Calculated properties

compound; space group; system; theory; cell volume per atom [Å3/atom]; measured
Y4La4Ba; I4/mmm, tetragonal; -; SevenNet-0 (machine-learned potential); 37.2; -
Ga4Al3As7; C2; C2 order with 48% unlike pairs; PBEsol; 23.0; -
Cu2AgCo9; P-1, triclinic; (001) in-plane biaxial strain of -1.5%; HSE06; 12.4; -
MoRu; Pm-3m; -; LDA; 14.3; -
HgCdSSe; P3m1; -; Stillinger-Weber (force field); 26.4; -
ordered Mg0.5Cd0.5Te; Cm, monoclinic; ordered, space group Cm, 54% unlike pairs; SevenNet-0+D3(BJ) (machine-learned potential); 33.9; -
Fe2Cu3Ge; P63/mmc; -; r2SCAN; 12.5; -
PtCo5TaTi; Pmm2, orthorhombic; -; r2SCAN; 12.1; -
ordered AlP0.2Sb0.8; R3m, rhombohedral; (0001) in-plane biaxial strain of +1.5%; PBEsol; 28.0; -
stannite ZnCu2GeTe4; -; -; PET-OMAD-S (machine-learned potential); 26.8; -
ordered SbScSe1.5Te1.5; R3m, rhombohedral; (0001) in-plane biaxial strain of -1%; HSE06+D3; 27.3; -
Pb3Sn2STe4; C2/m, monoclinic; -; SevenNet-l3i5 (machine-learned potential); 32.4; -
C2H6N4Se2; P21/c, monoclinic; under an applied pressure of 4.5 GPa; r²SCAN+D3(BJ)-ATM; 9.7; -
GaB5P6; P3m1, trigonal; (10-10) in-plane biaxial strain of -3%; GFN1-xTB (tight binding); 12.9; -
RhPd3La4; P-1, triclinic; (001) in-plane biaxial strain of +2%; MACE-MPA-0 (machine-learned potential); 26.0; -
TaIr2; Fd-3m; -; revTPSS; 15.7; -
ordered AlP0.25Sb0.75; R3m, rhombohedral; -; PBEsol; 27.0; -
SnNi3; P63/mmc, hexagonal; under an applied pressure of 2 GPa; OFR2; 12.3; SnNi3 (P63/mmc) at ambient pressure: volume 12.89 Å³/atom (diffraction)
Al6Cu3Ni2Co; Pm, monoclinic; (001) in-plane biaxial strain of +4.5%; PBEsol; 12.8; -
Pb3Hg5Se8; P3m1; -; PET-OMAD-S (machine-learned potential); 32.0; -
TaMg2N3; C2/c, monoclinic; [010] axis strained uniaxially by -1.5%; MACE-MPA-0 (machine-learned potential); 12.4; -
Al4Ag3IrTa4; Amm2, orthorhombic; under an applied pressure of 10 GPa; PBEsol; 15.1; -
sigma-AlTa2; -; -; EAM (force field); 18.1; -
AgBaN; C2/c, monoclinic; [010] axis strained uniaxially by +1.2%; PET-MAD-S 1.6 (machine-learned potential); 22.8; -